GGA-PBEsol gives the (11-20) surface of GaAlAs2 (space group P3m1) (6.0 Å film) an IP of 5.41 eV. r²SCAN gives a Ti-for-Sb substitution (6-fold site) in a sheet of Bi2Sb2S3Te3 (1 out of 4) (remark: doubtful) an IP of 5.30 eV. GGA-PBE predicts that a two-dimensional (2D) nanosheet of MoW2S5Se (space group Cm) (2-layer) (remark: doubtful) has an IP of 5.44 eV. LDA gives a two-dimensional (2D) nanosheet of PbC2O4 (space group P-1) (1-layer-thick film) an IP of 6.03 eV. GGA-PBEsol gives a (001) slab of HfGeO4 (space group I41/a) (slab thickness = 10.5 Å) an IP of 7.62 eV. GGA-PBEsol predicts that a (010) slab of IrSbTe (space group Pca21) (slab thickness = 12.8 Å) has an IP of 4.96 eV. GGA-PBEsol predicts that a (11-20) slab of ordered In0.5Ga0.5Sb (space group P3m1) (slab thickness = 8.9 Å) has an IP of 4.78 eV. GGA-PBE predicts that a (010) slab of indium aluminum gallium phosphide (In2AlGaP4) (space group Cm) (slab thickness = 6.1 Å) has an IP of 5.41 eV. PBE+D3(BJ) gives a (010) slab of lithium gallium aluminum oxide (Li2GaAlO4) (space group C2/m) (slab thickness = 5.7 Å) an IP of 6.13 eV. GGA-PBE gives a (010) slab of ordered Cd0.25Mg0.75O (space group Cm) (slab thickness = 8.4 Å) an IP of 5.59 eV. r²SCAN+rVV10 gives a (0001) film of MgTiO3 (about 9 Å thick, with Ge for the outermost Mg) an IP of 6.52 eV. SCAN gives a (111) slab of magnesium osmium hydride (Mg2OsH6) (space group Fm-3m) (slab thickness = 3.8 Å) an IP of 5.43 eV. r²SCAN+rVV10 gives a sheet of WS2 (space group P63/mmc) (1 layer) an IP of 5.94 eV. Experimentally, WS2 (R3m) has an ionisation energy of 5.74 eV (film, 1 layer). GGA-PBE predicts that a (110) slab of magnesium vanadium oxide (MgV2O6) (space group C2/m) (slab thickness = 12.7 Å) has an IP of 7.26 eV. GGA-PBE gives a (100) slab of Ge2Si (space group C2/m) (hydrogen-terminated film, 5.9 Å thick) an IP of 4.54 eV. LDA predicts that a two-dimensional (2D) nanosheet of ordered W0.5Mo0.5O3 (space group Pm) (1-layer-thick film) (remark: doubtful) has an IP of 8.47 eV. r²SCAN+D4 predicts that a sheet of InGa3Se4 (space group P21/m) (1 layer) (remark: doubtful) has an IP of 6.04 eV. rSCAN predicts that a (11-20) slab of Al4GaAs3Sb2 (space group R3m) (slab thickness = 8.3 Å) has an IP of 5.33 eV. PBE0@PBE predicts that a (110)-oriented film of aluminum nitride (AlN) (ca. 9 Å thick, outermost aluminum exchanged for gallium) has an IP of 5.78 eV. WC gives a (0001) slab of gallium aluminum oxide (GaAlO3) (space group R-3) (slab thickness = 4.5 Å) an IP of 5.93 eV. LAK predicts that a two-dimensional (2D) nanosheet of cadmium titanium chloride (CdTiCl6) (space group C2) (1-layer-thick film) has an IP of 8.30 eV. r²SCAN gives a (11-20) slab of sodium ytterbium sulfide (NaYbS2) (space group R-3m) (slab thickness = 5.8 Å) (remark: 4f levels left out) an IP of 4.80 eV. optB86b-vdW gives the (001) surface of ScInN2 (space group I41/amd) (6.8 Å film) an IP of 4.01 eV. r²SCAN+rVV10 predicts that a sheet of 1T-HfSe2 (space group P-3m1) (2 layers) has an IP of 5.80 eV.